Compound & Space group & System & Theory & Remark & Result & experimental value \\
\hline
ZnGeO₃ & #38 & +2.4% uniaxial strain along [010], other dimensions held & LDA & - & computed bandgap 1.35 eV & - \\
NbRuIrCo & #47 & - & LDA & - & computed bandgap 0.00 eV & - \\
CdI2-type HfSe₂ & - & +0.75% biaxial strain in the (0001) plane & HSE06+D3(BJ) & - & computed bandgap 1.21 eV & unstrained HfSe2 (P-3m1): band gap 1.31 eV (20 K, transmittance and thermoreflectance) \\
TaWMo₂N₄ & #164 & at 6 GPa & SevenNet-0 (machine-learned potential) & - & volume per atom 10.3 Å³ per atom & - \\
Co₂Sn₃ & #164 & - & PBEsol & - & single-crystal elastic constant C33 203.9 GPa; single-crystal elastic constant C44 61.71 GPa; Poisson's ratio (Hill) 0.342; v_L (polycrystal) 4.436 km s⁻¹; polycrystalline shear wave velocity 2.175 km s⁻¹; θ_D from elastic constants 281.1 K & - \\
PtGe2 & Fm-3m & on the lattice of PtSn2 & HSE03 & - & lowest q = 0 optical phonon frequency ν_opt (minus sign if imaginary) 77.25 cm-1 & - \\
Fe₇Ga & #225 & - & PET-OMat-S (machine-learned potential) & - & volume per atom 12.0 Å³ per atom & - \\
Ta₃Ru & #123 & - & OFR2 & - & electronic DOS in a window of about ±0.2 eV centered on the Fermi energy 0.420 states/eV per atom; Fermi velocity averaged over the Fermi surface 5.682 10⁵ m/s & - \\
ordered PtSi₀.₅Ge₁.₅ & #156 & on the lattice of Sn2SiGe3 & optB88-vdW & doubtful: a control may not isolate what it is meant to, or may not be quite as described; without LO-TO splitting & highest-frequency Γ mode without LO–TO splitting 334 cm-1 & - \\
AlTe & #166 & - & r2SCAN+D3(BJ) & - & volume per atom 31.3 Å³ per atom & - \\
Ca₂AuAs & #225 & - & PET-OMat-S (machine-learned potential) & - & volume per atom 24.2 Å³ per atom & - \\
ordered Cs₁.₅Rb₀.₅CuP & #6 & - & vdW-DF2 & - & heat of formation -0.52 eV/atom & - \\
ReAlSn & #107 & - & HSEsol & - & computed bandgap 0.90 eV & - \\
Y₅InN₆ & #10 & +2.4% biaxial strain in the (010) plane, other dimensions held & HSE06 & - & mean nearest-neighbour (NN) spacing 2.433 Å; minimum first-shell distance around Y 2.427 Å; longest Y–neighbour distance in the first coordination sphere 2.512 Å & - \\
Ti₂Rh & #139 & - & PBEsol & - & bulk resistivity at room temperature 9.6 μΩ cm & - \\
hexagonal BaBr₂ & - & -1.5% uniaxial strain along [1-100] & LDA & - & elastic strain energy 0.849 meV/atom; σ_uniaxial (tensile > 0) -0.562 GPa & - \\